Computed values

* orthorhombic Lu2W3O12 in Pbcn, orthorhombic: r²SCAN volume 20.2 Å³/atom
* LuSc2Tc in P4/mmm: r2SCAN+rVV10 volume 21.9 Å³/atom
* tetragonal La2Cu in I4/mmm, tetragonal: r²SCAN volume 29.8 Å³/atom
* tetragonal RbScCl2F2 in P4/mmm, tetragonal: r²SCAN volume 23.4 Å³/atom
* rhombohedral Y2TeI in R-3m, rhombohedral: r2SCAN+rVV10 volume 30.3 Å³/atom
* orthorhombic Na2AgAs in Cmcm, orthorhombic: HSE06 volume 23.2 Å³/atom; vs observed: Na2AgAs (C2221): volume 22.60 Å³/atom (diffraction)
* AuSiAs in P213: GGA-PBE volume 19.0 Å³/atom
* trigonal Hf2PbH2 in P-3m1, trigonal: rev-vdW-DF2 volume 14.9 Å³/atom
* trigonal Li2HfCl6 in P-31m, trigonal: r2SCAN+rVV10 volume 22.2 Å³/atom
* trigonal Li2Pb2Te3 in P-3m1, trigonal: r²SCAN volume 30.3 Å³/atom
* Ge2TeSe in R-3m: r2SCAN+rVV10 volume 26.2 Å³/atom
* rock-salt BiSe: r2SCAN+rVV10 volume 28.3 Å³/atom; vs observed: volume 26.87 Å³/atom (diffraction)
* hexagonal Nb3SbS6 in P-62m, hexagonal: r²SCAN volume 20.5 Å³/atom
* Mo4PdP5 in P63/mmc: GGA-PBEsol volume 14.3 Å³/atom
* tetragonal RaMnGaN4 in I-4, tetragonal: r²SCAN volume 17.1 Å³/atom
* orthorhombic K3AsO4 in Pnma, orthorhombic: r²SCAN volume 18.1 Å³/atom; vs observed: K3AsO4 (Cccm): volume 15.93 Å³/atom (diffraction)
* BaMg2PbSn in P4/nmm: r2SCAN+rVV10 volume 29.4 Å³/atom
* tetragonal NbMoSe in P4/nmm, tetragonal: r2SCAN+D4 volume 18.6 Å³/atom
* Ho2AgBiO6 in R3: r²SCAN volume 14.6 Å³/atom
* monoclinic Ba3GeS4 in Cm, monoclinic: r²SCAN volume 31.2 Å³/atom
* LaB3C3 in Pm-3n: r²SCAN volume 8.5 Å³/atom
* cubic CaDyReH6 in F-43m, cubic: r²SCAN volume 10.2 Å³/atom
* rhombohedral Ca3B2N4 in R-3, rhombohedral: r²SCAN volume 14.1 Å³/atom
* TlPt2Se3 in P63mc: r²SCAN volume 24.5 Å³/atom